strontium zirconium palladium telluride (SrZrPdTe₃) (space group P2₁/m, monoclinic), (010) surface plane, 6.2 Å thin film
functional: r2SCAN meta-GGA
electron work function: 4.32 eV

tantalum niobium molybdenum carbide (TaNb₆MoC₄) (space group P3m1, trigonal), neutral C vacancy (VC) (site 2 of 4), supercell of 48 atoms
functional: r2SCAN meta-GGA
DOS near EF (about ±0.4 eV): 0.470 states/eV per atom

Ba-Sn-Bi compound Ba₄Sn₂Bi₅ (space group P2/m, monoclinic)
functional: r2SCAN meta-GGA
computed E_gap: 0.00 eV

CuSiO3 (space group Pmma), B substituting for Cu, 1 in 8
functional: HSE06+D3(BJ)
remark: not the ground state; doubtful
computed widest gap in the density of states around EF: 1.449 eV
measured: undoped CuSiO3 (dehydrated dioptase, R-3): band gap 3.52 eV (powder, 300 K, UV-VIS reflectance)

Ca2Ta2O7 (space group Fd-3m), Bi substituting for Ca, 1 in 8
functional: r2SCANh
computed widest gap in the density of states around EF: 3.094 eV
computed HOMO-LUMO gap: 0.000 eV

ScPdGa, (001) film, about 8 Å thick, with In for the outermost Ga
functional: HSE06 hybrid DFT
electron work function: 4.38 eV

NaAgF2 (space group P63/mmc)
functional: evGW0@PBEsol
computed widest gap in the density of states around EF: 4.277 eV
computed HOMO-LUMO gap: 4.277 eV

Mg₆S₅Se (space group C2/m, monoclinic), substitutional P impurity at the S site (PS) (site 2 of 3), substitution level 1/20
functional: HSE06 hybrid DFT
a-axis length: 6.393 Å
unit-cell parameter b: 11.15 Å
lattice parameter c: 6.460 Å
mean distance between the dopant and its 6 nearest neighbours: 2.651 Å
per-atom volume change ΔV/V0: 0.464 %

Hf3S4Te2 (space group C2/m), Bi substituting for Hf (5-fold site), 1 in 9
functional: r2SCAN+D3(BJ)
remark: doubtful: the average over energy may be far from the value at the Fermi level itself, and can even change the other way
DOS near EF (about ±0.4 eV): 0.124 states/eV per atom

La-Pd-Sn compound LaPd₄Sn₂ (space group I4/mcm, tetragonal), (101) surface plane, 11.7 Å thin film
functional: DFT (PBEsol)
electron work function: 4.14 eV

Fe₃Ti₃AsP₂ (space group P6̄2m, hexagonal)
functional: mBEEF
volume: 12.3 Å³/atom

cesium gold bromide (Cs₅AuBr₄) (space group I4/mmm, tetragonal), (001) surface plane, 18.0 Å thin film
functional: HSE06 hybrid DFT
electron affinity χ: 1.61 eV